First-principles data

* orthorhombic HfTaSi in Fmmm, no. 69: DFT-PBE unit-cell parameter a 5.155 Å, cell parameter along the b axis 8.823 Å, cell length c 9.121 Å
* LaCoSi in P4/nmm: DFT-PBE unit-cell parameter a 4.045 Å, cell length c 7.363 Å, volumetric mass density 6.229 g/cm3, avg. NN distance r_NN 2.569 Å, shortest interatomic distance d_min 2.332 Å [experimental value: a = 4.069, c = 7.18 Å (PbFCl type)]
* In2TeSe, 2D sheet: DFT (r2SCAN) unit-cell parameter a 4.193 Å, cell parameter along the b axis 21.70 Å, avg. NN distance r_NN 2.718 Å, out-of-plane distance between the outermost atoms 5.706 Å, average distance d_avg from In to the 4 nearest atoms 2.765 Å
* tetragonal NaZnP in P4/nmm, no. 129, gallium incorporated on the zinc sublattice (Ga_Zn), biaxial ε_∥ = +3% on (001), doping level 1/8: DFT-PBE unit-cell parameter a 4.190 Å, cell length c 6.770 Å, mean dopant-site bond length (CN = 4) 2.514 Å, relative change in volume per atom -0.313 %
* CuAu-type NaBi: DFT (r2SCAN) unit-cell parameter a 3.414 Å, cell length c 4.838 Å, volumetric mass density 6.829 g/cm3, avg. NN distance r_NN 3.414 Å, shortest interatomic distance d_min 3.414 Å [experimental value: a = 3.46 Å (tetragonally distorted CsCl (AuCu type), CsCl-like cell, one formula unit), density 6.65 g/cm³ (X-ray)]
* TaNbAsP in Pmm2, Ti substituting for Nb (next to 6 P), 25% Ti: DFT-PBE unit-cell parameter a 3.390 Å, cell parameter along the b axis 3.400 Å, cell length c 11.64 Å, mean dopant-site bond length (CN = 6) 2.554 Å, relative change in volume per atom -0.171 %
* Zr2Pt3S3Se7 in P3m1, As substituting for Se (site 7 of 7), 4.76% As: r2SCAN+D3(BJ) unit-cell parameter a 3.705 Å, cell length c 27.26 Å, mean dopant-site bond length (CN = 3) 2.476 Å, relative change in volume per atom -1.230 %
* 8H-SiC in P63mc, no. 186: DFT (r2SCAN) unit-cell parameter a 3.078 Å, cell length c 20.13 Å [experimental value: a = 3.079, c = 20.147 Å (8H)]
* orthorhombic InS in Pnnm, no. 58, lead incorporated on the indium sublattice (Pb_In), 25% Pb doping: DFT (r2SCAN) unit-cell parameter a 4.102 Å, cell parameter along the b axis 11.75 Å, cell length c 4.014 Å, mean dopant-site bond length (CN = 4) 2.851 Å, relative change in volume per atom -2.715 %
* open-framework Si (Si24) in Cmcm, no. 63: DFT-PBE unit-cell parameter a 3.853 Å, cell parameter along the b axis 10.75 Å, cell length c 12.75 Å, volumetric mass density 2.120 g/cm3, avg. NN distance r_NN 2.353 Å, smallest separation between two non-hydrogen atoms 2.348 Å [experimental value: a = 3.818, b = 10.692, c = 12.637 Å (powder X-ray diffraction, on the paper's own axes), density 2.163 g/cm³ (Si24)]
* α-Co in P63/mmc, no. 194, nickel substitutional (Ni_Co), sublattice concentration 1/36: DFT-PBEsol unit-cell parameter a 2.456 Å, cell length c 3.961 Å, mean dopant-site bond length (CN = 12) 2.447 Å, relative change in volume per atom 0.059 %
* monoclinic Sb2AsPO10 in C2, no. 5: DFT-PBE unit-cell parameter a 6.871 Å, cell parameter along the b axis 8.466 Å, cell length c 7.188 Å
* monoclinic TaNbO5 in P21/m, no. 11: DFT-PBE unit-cell parameter a 3.871 Å, cell parameter along the b axis 7.753 Å, cell length c 6.824 Å
* Ga2AlSb3 in Cm, Te substituting for Sb (site 3 of 6), 16.7% Te: DFT (r2SCAN) unit-cell parameter a 22.54 Å, cell parameter along the b axis 4.435 Å, cell length c 7.546 Å, mean dopant-site bond length (CN = 4) 2.765 Å, relative change in volume per atom 2.414 %
* Ga in Cmce, Sn substituting for Ga, 1 in 32: DFT-PBEsol unit-cell parameter a 4.634 Å, cell parameter along the b axis 7.623 Å, cell length c 4.470 Å, mean dopant-site bond length (CN = 7) 2.835 Å, relative change in volume per atom 1.683 %
* trigonal HfZrTiN3 in P3m1, no. 156, scandium incorporated on the zirconium sublattice (Sc_Zr), 25% Sc doping: DFT (r2SCAN) unit-cell parameter a 3.157 Å, cell length c 7.661 Å, mean dopant-site bond length (CN = 6) 2.252 Å, relative change in volume per atom -0.598 %
* HfNI, S substituting for I in a sheet, 1 in 8: DFT-PBE unit-cell parameter a 3.680 Å, out-of-plane distance between the outermost atoms 7.139 Å, mean dopant-site bond length (CN = 12) 3.279 Å, ΔA_atom/A_atom -1.959 %
* cubic perovskite CsPbBr3: DFT (LDA) unit-cell parameter a 5.786 Å, volumetric mass density 4.970 g/cm3, avg. NN distance r_NN 3.133 Å, average distance d_avg from Br to the 2 nearest atoms 2.893 Å [experimental value: a = 5.874 Å (perovskite, high-temperature form); CsPbBr3 (orthorhombic, Pnma): density 4.86 g/cm³]
* rhombohedral SnGe in R-3m, no. 166, phosphorus incorporated on the germanium sublattice (P_Ge), 25% P doping: DFT-PBEsol unit-cell parameter a 4.382 Å, cell length c 20.42 Å, mean dopant-site bond length (CN = 4) 2.542 Å, relative change in volume per atom -0.964 %
* monoclinic CoCu4 in C2/m, no. 12, nickel incorporated on the copper sublattice (Ni_Cu) (next to 2 Co and 10 Cu), 8.33% Ni doping: DFT-PBEsol unit-cell parameter a 8.325 Å, cell parameter along the b axis 2.472 Å, cell length c 6.141 Å, mean dopant-site bond length (CN = 12) 2.496 Å, relative change in volume per atom -0.606 %
* monoclinic Zn2SnSiN4 in Pc, no. 7: DFT (r2SCAN) unit-cell parameter a 5.258 Å, cell parameter along the b axis 5.551 Å, cell length c 8.332 Å, β angle of the conventional unit cell 129.0 deg
* CuAu-ordered GaInSb2 in P-4m2, no. 115: DFT-PBEsol unit-cell parameter a 4.463 Å, cell length c 6.334 Å
* orthorhombic MgSeO4 in Cmcm, no. 63, niobium incorporated on the selenium sublattice (Nb_Se), sublattice concentration 1/6: DFT-PBE unit-cell parameter a 5.542 Å, cell parameter along the b axis 8.450 Å, cell length c 6.642 Å, mean dopant-site bond length (CN = 4) 1.851 Å, relative change in volume per atom 1.535 %
* hexagonal TlBi2 in P6/mmm, no. 191: DFT-PBE unit-cell parameter a 5.739 Å, cell length c 3.439 Å [experimental value: a = 5.68, c = 3.37 Å (hexagonal AlB2-type, powder XRD)]
* Ag3In in P-3m1: DFT (r2SCAN) unit-cell parameter a 3.027 Å, cell length c 9.512 Å
* rhombohedral TiNbC2 in R-3m, no. 166: DFT-PBEsol unit-cell parameter a 3.097 Å, cell length c 15.13 Å, volumetric mass density 6.535 g/cm3, avg. NN distance r_NN 2.179 Å, shortest interatomic distance d_min 2.170 Å
* orthorhombic BSb in Fmm2, no. 42: rev-vdW-DF2 unit-cell parameter a 3.735 Å, cell parameter along the b axis 7.843 Å, cell length c 6.432 Å, volumetric mass density 4.673 g/cm3, avg. NN distance r_NN 2.145 Å
* tetragonal BiVO4 in P4/nbm, no. 125: DFT-PBEsol unit-cell parameter a 5.584 Å, cell length c 4.804 Å, volumetric mass density 7.183 g/cm3, avg. NN distance r_NN 1.854 Å, average distance d_avg from Bi to the 8 nearest atoms 2.443 Å [experimental value: BiVO4 (pucherite, Pbcn): density 6.63 g/cm³ (calculated from unit cell, X-ray)]
* trigonal In5Al3N8 in P3m1, no. 156, lead incorporated on the indium sublattice (Pb_In) (site 1 of 5), sublattice concentration 1/15: DFT-PBE unit-cell parameter a 3.405 Å, cell length c 22.48 Å, mean dopant-site bond length (CN = 4) 2.241 Å, relative change in volume per atom 0.993 %
* orthorhombic Hf2Mo2CN in Cmmm, no. 65: DFT-PBEsol unit-cell parameter a 6.967 Å, cell parameter along the b axis 7.618 Å, cell length c 3.109 Å
* monoclinic Ta4Nb2CN5 in Pm, no. 6: DFT-PBE unit-cell parameter a 5.235 Å, cell parameter along the b axis 2.923 Å, cell length c 9.138 Å
* orthorhombic V2RuCoGe2 in Pmn21, no. 31: DFT-PBEsol unit-cell parameter a 3.780 Å, cell parameter along the b axis 5.976 Å, cell length c 7.069 Å, volumetric mass density 8.468 g/cm3, avg. NN distance r_NN 2.423 Å, shortest interatomic distance d_min 2.346 Å